Calculated properties

| formula | space group | case | theory | remark | result | experiment |
|---|---|---|---|---|---|---|
| Ti2NbAl5 | I4/mmm | +4.5% shear strain between [100] and [001] | BEEF-vdW | - | calculated energy band gap 0.00 eV | - |
| AlNiTi6 | Pm-3 | (001) biaxial strain, ε = +1% | MEAM (force field) | - | volume per atom 16.5 Å³ per atom | - |
| In2HfBr2I4 | C2/m | -3% biaxial strain in the (100) plane | DFT (r2SCAN) | - | direction-averaged hole mass mh (harmonic mean) 0.655 m_e; energy relative to the unstrained structure 6.406 meV/atom; ⟨σ∥⟩ (tension positive) -0.932 GPa | - |
| In8IrCu3 | Pm-3m | - | HISS | doubtful | N(E) within ~0.4 eV of EF 0.343 states/eV per atom | - |
| C6Cl2N2S4 | P21/c | - | PBEsol+D3(BJ) | - | calculated smallest direct gap 0.884 eV | - |
| CuRuCaSi2 | C2 | - | MACE-MPA-0 (machine-learned potential) | - | volume per atom 16.9 Å³ per atom | - |
| C2H6Zn | P21/c | - | HSE06+D3 | doubtful: two programs disagree under rVV10 | volume per atom 10.0 Å³ per atom | volume 10.61 Å³/atom (150 K, diffraction) |
| AgHfNbC | P2/m | - | DFT (r2SCAN) | - | density 10.21 g/cm3; ⟨dNN⟩ 2.387 Å; a 5.522 Å; unit-cell edge length b 3.214 Å; c 7.406 Å; conventional unit cell angle β 104.4 ° | - |